Computed values

formula & space group & system & functional & remark & cell volume per atom [Å³ per atom] & lab value \\
\hline
hexagonal vanadium diboride & - & - & SevenNet-0 (machine-learned potential) & - & 8 & volume 7.82 Å³/atom (diffraction) \\
cubic perovskite barium stannate & - & +0.5% [111] uniaxial strain & CHGNet 0.3.0 (machine-learned potential) & - & 15 & unstrained BaSnO3 (Pm-3m): volume 13.87 Å³/atom (diffraction) \\
Co-Pd compound Co2Pd & No. 164 & +0.75% [0001] uniaxial strain & GGA-PBE & - & 13 & - \\
CoAl (cobalt aluminide) & No. 198 & -0.5% [001] uniaxial strain & EAM (force field) & - & 14 & - \\
Mo-Pt-Ni compound Mo4PtNi3 & No. 123 & - & PET-OMat-S (machine-learned potential) & - & 14 & - \\
VMoN2 & P4/mmm & - & r²SCAN & doubtful & 10 & - \\
Mn-Ru-Pd compound Mn6RuPd & No. 187 & under biaxial strain of +0.75% in the (0001) plane & GGA-PBEsol & - & 11 & - \\
LiPt2Sn & P63/mmc & +1.5% biaxial strain in the (0001) plane & r²SCAN & - & 18 & - \\
Er-Ni-Tl compound Er2Ni2Tl & No. 127 & - & GGA-PBE & - & 20 & - \\
tin gallium selenide (SnGa4Se7) & No. 7 & - & r²SCAN & - & 27 & volume 26.25 Å³/atom (293 K, diffraction) \\
strontium magnesium rhenium oxide (Sr2MgReO6) & No. 225 & - & PET-OMat-S (machine-learned potential) & - & 13 & Sr2MgReO6 (I4/mmm): volume 12.30 Å³/atom (diffraction) \\
cubic BAs & F-43m & -2.4% biaxial strain in the (001) plane & RPBE & - & 14 & unstrained BAs (F-43m): volume 13.63 Å³/atom (diffraction) \\
scandium indium aluminum oxide (ScInAl2O6) & No. 164 & at p = 6 GPa & PET-MAD-S 1.6 (machine-learned potential) & - & 10 & - \\
aluminum gallium oxide (Al3GaO6) & No. 146 & under biaxial strain of +1% in the (0001) plane & PET-OMat-S (machine-learned potential) & - & 9 & - \\
gallium scandium oxide (GaScO3) & No. 12 & - & LDA & - & 11 & - \\
titanium molybdenum aluminum carbide (TiMo3Al2C2) & No. 156 & - & MACE-MPA-0 (machine-learned potential) & - & 13 & - \\